First-principles data

Crystal & Symmetry & System & Method & Remark & Total magnetic moment per atom [Bohr magnetons per atom] & experiment \\
\hline
MnFeInGa & Pmmm, #47 & - & hybrid DFT (HSE06) & - & 1.66 & - \\
TiAg2Au & Fmmm & - & HSE03 & - & 0.44 & - \\
Ta2CrCo & Fm-3m, #225 & - & DFT (LDA) & - & 0.22 & - \\
Gd2ScInO & P4/mmm, #123 & - & PBEsol+U & not the ground state & 2.96 & - \\
L21 MnCo2Sn & - & +3% isotropic strain within the (001) plane & MN15-L & - & 1.51 & unstrained MnCo2Sn (Fm-3m): saturation moment per atom 1.235 μB (powder, 5 K, SQUID) \\
CoSi2 & P4/mmm & - & OFR2 & - & 0.10 & - \\
MnFe3Au2C2 & Pm, #6 & - & r²SCAN+rVV10 & - & 1.06 & - \\
CoPdSi & F-43m & on the lattice of IrPdSi & hybrid DFT (HSE06) & - & 0.50 & - \\
FeAl & Imma, #74 & - & WC & - & 0.91 & - \\
Ti2Co & I4/mmm, #139 & 4 GPa & DFT (LDA) & - & 0.00 & - \\
CrAu5 & Cmmm & -2.25% biaxial strain in the (001) plane, other dimensions held & DFT (LDA) & - & 0.00 & - \\
Sc2HfMn & P4/mmm, #123 & - & DFT (r2SCAN) & doubtful: it relaxed to a cell whose proportions differ from the given one's by over 8% & 0.92 & - \\